orthorhombic SnSeTe [Pnma], (010) facet, 8.0 Å thick film
functional: MS-B86bl
computed lowest direct bandgap: 0.657 eV

orthorhombic Hg2CdSe2Te [Cmc21]
functional: sX-LDA
computed lowest direct bandgap: 0.299 eV
harmonic mean of the directional hole effective masses: 0.145 m_0

orthorhombic cadmium mercury zinc telluride (CdHg3ZnTe5) [Imm2], (100) facet, 4.5 Å thick film
functional: hybrid DFT (HSE06)
computed lowest direct bandgap: 2.110 eV

rhombohedral cesium scandium sulfide (CsScS2) [R3m], (11-20) facet, 5.7 Å thick film
functional: hybrid DFT (HSE06)
computed lowest direct bandgap: 2.783 eV

K2TiBr4I2 [C2/m], (001) surface, 12.5 Å film
functional: DFT (PBEsol)
computed lowest direct bandgap: 1.269 eV

monoclinic Pt2S3Se [P21/m]
functional: HSE06+D3
computed lowest direct bandgap: 1.382 eV

cubic RbCs2AsF6 [Fm-3m], (110) facet, 6.6 Å thick film
functional: r²SCAN-L
computed lowest direct bandgap: 4.415 eV

monoclinic CdSbSe2I [C2/m], (110) facet, 7.9 Å thick film
functional: hybrid DFT (HSE06)
computed lowest direct bandgap: 2.568 eV

monoclinic calcium gallium iodide (CaGaI3) [C2/m]
functional: hybrid DFT (HSE06)
computed lowest direct bandgap: 3.735 eV

rhombohedral Y2CI2 [R-3m]
functional: HSE06+D3
computed lowest direct bandgap: 1.598 eV
harmonic mean of the directional hole effective masses: 0.450 m_0

orthorhombic potassium thallium copper chloride (KTlCu2Cl4) [I222], (010) facet, 18.4 Å thick film
functional: DFT (PBEsol)
computed lowest direct bandgap: 2.559 eV

tetragonal gallium aluminum arsenide (Ga3Al2As5) [I-4m2], (100) facet, 8.0 Å thick film
functional: HSE03
computed lowest direct bandgap: 1.993 eV
experiment: Al0.40Ga0.60As (alloy, F-43m): band gap = 1.92 eV (film, 296 K, band-edge photoluminescence peak energy, composition by AES)

orthorhombic Al3Ga2P4As [Imm2], (010) facet, 3.9 Å thick film
functional: rSCAN
computed lowest direct bandgap: 2.383 eV

rhombohedral strontium bismuth oxide (SrBi2O4) [R-3m], free-standing 2D crystal, 1 layer thick
functional: HSE06+D3
computed lowest direct bandgap: 4.434 eV
harmonic mean of the directional hole effective masses: 0.744 m_0

NaInSe2 [R-3m], (11-20) surface, 6.0 Å film
functional: DFT (PBEsol)
computed lowest direct bandgap: 0.948 eV

trigonal KRb2At3 [P-3m1], (11-20) facet, 7.8 Å thick film
functional: hybrid DFT (HSE06)
computed lowest direct bandgap: 3.482 eV

Ba3In2Bi4, (010) film, about 7 Å thick (on the ordered crystal's own axes), with Ga for the outermost In
functional: DFT (PBEsol)
computed lowest direct bandgap: 0.345 eV

rhombohedral magnesium copper selenide (MgCu2Se2) [R-3m], (11-20) facet, 11.7 Å thick film
functional: rev-vdW-DF2
computed lowest direct bandgap: 0.438 eV

orthorhombic titanium sulfide (TiS3) [Cmcm], free-standing 2D crystal, 1 layer thick
functional: HLE17
computed lowest direct bandgap: 0.645 eV
experiment: bulk TiS3 (P21/m): optical gap = 1.0 eV (rounded literature value)

trigonal cesium thorium iodide (Cs2ThI6) [P-3m1]
functional: HISS+SOC
computed lowest direct bandgap: 4.150 eV

trigonal cesium lithium iridium bromide (Cs2LiIrBr6) [P-3m1], (11-20) facet, 11.2 Å thick film
functional: hybrid DFT (HSE06)
computed lowest direct bandgap: 2.896 eV

orthorhombic scandium indium nitride (Sc2InN3) [Pmmn]
functional: HSEsol
computed lowest direct bandgap: 2.056 eV

Sb2STe2 [P2/m], sheet, 1 layer
functional: HSE06+D3
computed lowest direct bandgap: 1.087 eV

orthorhombic Zn4BeSe3Te2 [Imm2], (100) facet, 6.1 Å thick film
functional: hybrid DFT (HSE06)
computed lowest direct bandgap: 2.530 eV

hexagonal magnesium nitride (Mg3N2) [P63/mmc], (10-10) facet, 12.0 Å thick film
functional: hybrid DFT (HSE06)
computed lowest direct bandgap: 1.260 eV
experiment: bulk Mg3N2 (anti-bixbyite, Ia-3): band gap = 2.8 eV

Cs2PbF6 [P-3m1], (11-20) surface, 12.8 Å film
functional: HISS+SOC
computed lowest direct bandgap: 6.500 eV

Ag2HgGeS2Se2 [Fmm2], (110) surface, 8.6 Å film
functional: DFT (r2SCAN)
computed lowest direct bandgap: 1.065 eV

orthorhombic lithium tin oxide (Li2SnO3) [Cmc21], (100) facet, 5.0 Å thick film
functional: HSE06@PBE
computed lowest direct bandgap: 4.132 eV

Sn5HgSe6 [C2/m], (010) surface, 12.5 Å film
functional: HSEsol
computed lowest direct bandgap: 0.896 eV

monoclinic strontium tantalum oxide (SrTa2O6) [C2/m], (010) facet, 5.8 Å thick film
functional: HSEsol
computed lowest direct bandgap: 5.483 eV
experiment: bulk SrTa2O6 (orthorhombic, Pnma): band gap = 4.4 eV

monoclinic indium gallium aluminum oxide (InGa2AlO6) [C2/c], (001) facet, 10.4 Å thick film
functional: hybrid DFT (HSE06)
computed lowest direct bandgap: 3.295 eV

orthorhombic ZnSiO3 [Pnc2], (010) facet, 3.6 Å thick film
functional: HISS
computed lowest direct bandgap: 5.203 eV